DFT results

formula & space group & case & functional & remark & result & experiment \\
\hline
NbO5Ta & C2, #5 & Cl_O (site 1 of 6), substitution level 1/20 & optB88-vdW & - & calculated largest Eg near the Fermi energy 2.582 eV; calculated electronic gap between occupied and empty levels 0.000 eV & - \\
As2Bi4S3 & P-3m1, #164 & Te_As, substitution level 1/8 & SCAN & - & calculated largest Eg near the Fermi energy 0.574 eV; calculated electronic gap between occupied and empty levels 0.000 eV & - \\
Cs2CaMnF6 & Fm-3m & neutral Cs vacancy, 30-atom cell & DD-PBE0 & doubtful: the run may have ended in a false, metastable or unconverged electronic or spin state & calculated largest Eg near the Fermi energy 5.865 eV; calculated electronic gap between occupied and empty levels 0.000 eV & - \\
LiLa2FeO6 & R-3 & Pd substituting for Li, 1 in 4 & HSE06 & not the ground state & calculated largest Eg near the Fermi energy 2.367 eV; calculated electronic gap between occupied and empty levels 2.367 eV; total spin moment per cell 15 Bohr magnetons; maximum atom-resolved spin moment 3.352 Bohr magnetons & - \\
JBW-type silicon(IV) oxide & - & - & r2SCAN+D4 & - & calculated largest Eg near the Fermi energy 6.174 eV; calculated electronic gap between occupied and empty levels 6.174 eV & SiO2 (quartz, P3121): band gap = 9.0 eV (approximate) \\
LiFeTi2O6 & R3 & - & RS-DDH & not the ground state & calculated largest Eg near the Fermi energy 3.268 eV; calculated electronic gap between occupied and empty levels 3.268 eV; maximum atom-resolved spin moment 4.099 Bohr magnetons & - \\
Ag2HgSe2SiTe2 & C2, #5 & Al_Hg, substitution level 1/4 & B1WC & - & calculated largest Eg near the Fermi energy 0.317 eV; calculated electronic gap between occupied and empty levels 0.000 eV & - \\
chalcopyrite MgSiAs2 & I-42d & Sb substituting for Mg, 1 in 16 & HSE06 & - & calculated largest Eg near the Fermi energy 0.542 eV; calculated electronic gap between occupied and empty levels 0.000 eV & undoped MgSiAs2 (I-42d): band gap = 1.83 eV \\